{"compound": "rock-salt YN", "observed": "volume 14.50 Å³/atom (diffraction)", "method": "MACE-MPA-0 (machine-learned potential)", "volume [Å³/atom]": 14.8}
{"compound": "Zr3PbO4H6", "space_group": "No. 225", "system": "at 12 GPa", "method": "PET-MAD-S 1.6 (machine-learned potential)", "volume [Å³/atom]": 10.1}
{"compound": "WS3", "space_group": "No. 221", "system": "+3% biaxial strain in the (001) plane", "method": "SevenNet-0 (machine-learned potential)", "volume [Å³/atom]": 26.4}
{"compound": "Au", "observed": "volume 16.88 Å³/atom (293 K, diffraction)", "method": "r²SCAN", "volume [Å³/atom]": 17.6}
{"compound": "Cd5S4Se", "space_group": "R3m", "method": "PET-MAD-S 1.6 (machine-learned potential)", "volume [Å³/atom]": 26.0}
{"compound": "ZnLiPS4", "space_group": "No. 82", "system": "-1.5% biaxial strain in the (001) plane", "observed": "unstrained ZnLiPS4 (I-4): volume 20.96 Å³/atom (diffraction)", "method": "SevenNet-l3i5 (machine-learned potential)", "volume [Å³/atom]": 21.7}
{"compound": "AlGa5P6", "space_group": "No. 156", "method": "PET-OMAD-S (machine-learned potential)", "volume [Å³/atom]": 20.2}
{"compound": "hcp Re", "system": "+1% biaxial strain in the (11-20) plane", "observed": "unstrained Re (P63/mmc): volume 14.71 Å³/atom (diffraction)", "method": "PBE", "volume [Å³/atom]": 15.1}
{"compound": "Zn5S4Se", "space_group": "No. 160", "system": "at 12 GPa", "method": "PBEsol", "volume [Å³/atom]": 17.6}
{"compound": "B1 ZrN", "observed": "volume 11.99 Å³/atom (diffraction)", "method": "PBEsol", "volume [Å³/atom]": 11.7}
{"compound": "NaSc2AuO4", "space_group": "C2/m", "system": "-0.8% uniaxial strain along [100]", "method": "PBE", "volume [Å³/atom]": 14.3}
{"compound": "VTiHfN3", "space_group": "No. 107", "system": "-1% biaxial strain in the (001) plane", "method": "MACE-MPA-0 (machine-learned potential)", "volume [Å³/atom]": 10.1}
{"compound": "Nb8CN7", "space_group": "No. 12", "system": "+1% uniaxial strain along [100]", "method": "r²SCAN", "volume [Å³/atom]": 10.8}
{"compound": "InHgPt", "space_group": "No. 156", "system": "P3m1 order with 33% unlike pairs", "method": "PET-MAD-S 1.6 (machine-learned potential)", "volume [Å³/atom]": 22.2}
{"compound": "Zr3Te2S", "space_group": "R32", "system": "+1.6% biaxial strain in the (0001) plane", "method": "r²SCAN", "volume [Å³/atom]": 22.7}
{"compound": "Zr3HfO8", "space_group": "No. 38", "method": "PBE", "volume [Å³/atom]": 11.4}
{"compound": "Pb2HfTiO6", "space_group": "Fm-3m", "method": "PBEsol", "volume [Å³/atom]": 13.0}
{"compound": "Pd2CoTi3Ge3", "space_group": "No. 38", "method": "PBE", "volume [Å³/atom]": 15.2}
{"compound": "PbSi7C8", "space_group": "P3m1", "method": "PBEsol", "volume [Å³/atom]": 11.2}
{"compound": "ZnMgO2", "space_group": "No. 156", "system": "-1.5% biaxial strain in the (0001) plane", "method": "PET-OMat-S (machine-learned potential)", "volume [Å³/atom]": 12.1}
{"compound": "CdZrN2", "space_group": "R-3m", "method": "WC", "volume [Å³/atom]": 12.8}
{"compound": "RuCo3Si4", "space_group": "R3", "system": "+2% biaxial strain in the (0001) plane", "method": "PBE", "volume [Å³/atom]": 11.9}
{"compound": "AsTe3", "space_group": "No. 160", "method": "PET-OMat-S (machine-learned potential)", "volume [Å³/atom]": 29.1}
{"compound": "zinc-blende GaN", "space_group": "F-43m", "system": "-1.2% biaxial strain in the (001) plane", "observed": "unstrained GaN (P63mc): volume 11.52 Å³/atom (diffraction)", "method": "LDA", "volume [Å³/atom]": 11.0}